With DFT-r2SCAN, we obtain for GeSi₃ in C2/m, monoclinic a computed max. energy gap near E_F of 0.713 eV and a computed HOMO-LUMO energy gap ΔE_HL of 0.713 eV.
Calculations on the neutral Mg self-interstitial in MgAl₂S₂Se₂ in I4₁md, tetragonal (28-atom cell) with RPBE yield a computed max. energy gap near E_F of 1.032 eV and a computed HOMO-LUMO energy gap ΔE_HL of 0.000 eV.
Calculations on neutral Cu at an interstitial site in rock-salt PbTe in Fm3̄m, cubic (32-atom cell) with DFT-PBE yield a computed max. energy gap near E_F of 0.630 eV and a computed HOMO-LUMO energy gap ΔE_HL of 0.000 eV. As measured, undoped PbTe (rock salt, Fm-3m) has a band gap of 0.31 eV (300 K).
With PBEsol0, we obtain for Zn₃In₂Te₆ in P3m1, trigonal a computed max. energy gap near E_F of 0.635 eV and a computed HOMO-LUMO energy gap ΔE_HL of 0.635 eV.
With r2SCANh, we obtain for Pb₂ZrTiO₆ in Pm, monoclinic a computed max. energy gap near E_F of 3.496 eV and a computed HOMO-LUMO energy gap ΔE_HL of 3.496 eV.
With DFT-PBE, we obtain for a Ce-on-Al substitution in GaAlO₃ in R32, rhombohedral (1 in 8) a computed max. energy gap near E_F of 3.152 eV and a computed HOMO-LUMO energy gap ΔE_HL of 0.000 eV. When GaAlO3 (alloy, R-3c) is measured, the band gap is 6.45 eV (film, XPS energy-loss onset).
Calculations on a C-on-N substitution in AlN (1 in 18) with DFT-PBEsol yield a computed max. energy gap near E_F of 3.295 eV and a computed HOMO-LUMO energy gap ΔE_HL of 0.165 eV. In the lab, undoped AlN (wurtzite, P63mc) shows a band gap of 6.28 eV (300 K).
Calculations on SrH₂ in Fm3̄m, cubic with DFT-PBE yield a computed max. energy gap near E_F of 0.835 eV and a computed HOMO-LUMO energy gap ΔE_HL of 0.835 eV.
With DFT-r2SCAN, we obtain for a Nb-on-Zr substitution in BaSrZr₂O₆ in I4̄2m, tetragonal (1 in 8) (remark: doubtful: the moment doesn't fit the electron count, so bands are partly filled on this k-mesh) a computed max. energy gap near E_F of 3.570 eV and a computed HOMO-LUMO energy gap ΔE_HL of 0.000 eV.
With DFT-PBE, we obtain for neutral antisite P on the Al sublattice in InAlP₂ in P4̄m2, tetragonal (32-atom cell) a computed max. energy gap near E_F of 0.529 eV and a computed HOMO-LUMO energy gap ΔE_HL of 0.492 eV. Measurements on Al0.5In0.5P (alloy, F-43m) find a smallest direct gap of 2.61 eV (film, 6e+17 carriers per cm³, p-type cladding layer in laser structure, photoreflectance).
Calculations on GeSi₂N₄ in Cc, monoclinic with DFT-HSE06 yield a computed max. energy gap near E_F of 5.016 eV and a computed HOMO-LUMO energy gap ΔE_HL of 5.016 eV.
With DFT-HSE06, we obtain for a Sb-on-Se substitution in chalcopyrite AgGaSe₂ (25% Sb) a computed max. energy gap near E_F of 0.313 eV and a maximum local spin moment of 0.274 μB. In experiments on undoped AgGaSe2 (I-42d), the band gap is 1.83 eV.
With DFT-PBE, we obtain for a Se-on-N substitution (site 2 of 2) in beta-Si₃N₄ (1 in 16) a computed max. energy gap near E_F of 1.728 eV and a computed HOMO-LUMO energy gap ΔE_HL of 0.000 eV. Measurements on undoped Si3N4 (amorphous) find a band gap of 5.0 eV (298 K).
With DFT-r2SCAN, we obtain for neutral antisite Al on the In sublattice in Sc₂InAl₂N₅ in R3̄m, rhombohedral (40-atom cell) a computed max. energy gap near E_F of 1.752 eV and a computed HOMO-LUMO energy gap ΔE_HL of 1.752 eV.
Calculations on HfZrO₄ in P4̄m2, tetragonal (under -1% of biaxial strain in the (001) plane) with HSE06@PBE yield a computed max. energy gap near E_F of 6.346 eV and a computed HOMO-LUMO energy gap ΔE_HL of 6.346 eV.
With PBE+D3, we obtain for a Si-on-N substitution in NaNO₃ in R32, rhombohedral (1 in 9) a computed max. energy gap near E_F of 2.792 eV and a computed HOMO-LUMO energy gap ΔE_HL of 0.000 eV.
Calculations on a Ge-on-Al substitution (next to 3 As and 1 P) in Al₂PAs in P3m1, trigonal (1 in 18) with DFT-PBE yield a computed max. energy gap near E_F of 0.989 eV and a computed HOMO-LUMO energy gap ΔE_HL of 0.000 eV.
With DFT-PBE, we obtain for a neutral Ga vacancy in GaAl₃O₆ in R3, rhombohedral (40-atom cell) a computed max. energy gap near E_F of 4.611 eV and a computed HOMO-LUMO energy gap ΔE_HL of 0.000 eV. Experiment gives GaAl3O6 (alloy, R-3c) a band gap of 7.88 eV (film, XPS energy-loss onset).
Calculations on a K-on-Cs substitution in CsRb₃H₄ in Pm3̄m, cubic (1 in 4) with DFT-PBEsol yield a computed max. energy gap near E_F of 2.387 eV and a computed HOMO-LUMO energy gap ΔE_HL of 2.387 eV.
With HSE06@PBE, we obtain for a neutral S-on-Se antisite in CdZnSSe in P3m1 (under +1% of biaxial strain in the (0001) plane (on the ordered crystal's own axes), 36-atom cell) a computed max. energy gap near E_F of 2.093 eV and a computed HOMO-LUMO energy gap ΔE_HL of 2.093 eV. Measurements on Cd0.5Zn0.5S0.5Se0.5 (wurtzite, P63mc) find a band gap of 2.45 eV (film, 300 K, optical transmission).
With HSE06@PBE, we obtain for neutral antisite S on the Sn sublattice (next to 1 S and 5 Se) in Sn₄Se₅S₃ in Cm, monoclinic (24-atom cell) a computed max. energy gap near E_F of 1.141 eV and a computed HOMO-LUMO energy gap ΔE_HL of 1.141 eV.
With DFT-PBE, we obtain for a Mg-on-Cu substitution in LaCuOS in Cmme, orthorhombic (under +0.5% of biaxial strain in the (110) plane, 25% Mg) (remark: doubtful: the moment doesn't fit the electron count, so bands are partly filled on this k-mesh) a computed max. energy gap near E_F of 1.893 eV and a computed HOMO-LUMO energy gap ΔE_HL of 0.000 eV. When undoped LaCuOS (ZrCuSiAs type, P4/nmm) is measured, the band gap is 3.1 eV (direct).
Calculations on a neutral Mn interstitial in Mg3MnTe4 in P-4m2 (32-atom cell) with DFT-HSE06 (remark: doubtful) yield a computed max. energy gap near E_F of 1.305 eV.
Calculations on an ultrathin sheet of ZrTiP₂Cl₂ with HSEsol yield a computed max. energy gap near E_F of 2.459 eV and a computed HOMO-LUMO energy gap ΔE_HL of 2.459 eV.
Calculations on rhombohedral Al4C3 in R-3m (under +1.5% of biaxial strain in the (0001) plane) with PBE0@PBE yield a computed max. energy gap near E_F of 2.874 eV and a computed HOMO-LUMO energy gap ΔE_HL of 2.874 eV. As measured, unstrained Al4C3 (R-3m) has a band gap of 2.3 eV (single crystal, optical absorption).
Calculations on a neutral C-on-Si antisite in ZrSiC2 in R3m (28-atom cell) with DFT-HSE06 yield a computed max. energy gap near E_F of 1.576 eV and a computed HOMO-LUMO energy gap ΔE_HL of 1.576 eV.
With DFT-PBEsol, we obtain for calcite CaCO₃ a computed max. energy gap near E_F of 5.003 eV and a computed HOMO-LUMO energy gap ΔE_HL of 5.003 eV.
Calculations on Ga substituting for In in ScInN2 in R-3m (1 in 8) with DFT-HSE06 yield a computed max. energy gap near E_F of 1.972 eV and a computed HOMO-LUMO energy gap ΔE_HL of 1.972 eV.
With DFT-PBEsol, we obtain for a Mg-on-Sc substitution (site 3 of 3) in Sc₃InGaN₅ in Cm, monoclinic (1 in 9) a computed max. energy gap near E_F of 1.200 eV and a computed HOMO-LUMO energy gap ΔE_HL of 0.000 eV.
With r2SCAN+D3(BJ)-ATM, we obtain for a neutral N-on-Al antisite (site 3 of 3) in InGa2Al3N6 in Pm (24-atom cell) a computed max. energy gap near E_F of 1.143 eV and a computed HOMO-LUMO energy gap ΔE_HL of 1.143 eV.
With r2SCAN+rVV10, we obtain for MgCdZnO₃ in P3m1, trigonal a computed max. energy gap near E_F of 1.480 eV and a computed HOMO-LUMO energy gap ΔE_HL of 1.480 eV.
With DFT-PBE, we obtain for a neutral Cu vacancy in 2H-GaCuO2 in P63/mmc (32-atom cell) a computed max. energy gap near E_F of 1.006 eV and a computed HOMO-LUMO energy gap ΔE_HL of 0.000 eV. When GaCuO2 (Pna21) is measured, the optical gap is 1.47 eV (at an unstated temperature, by diffuse reflectance, on a powder).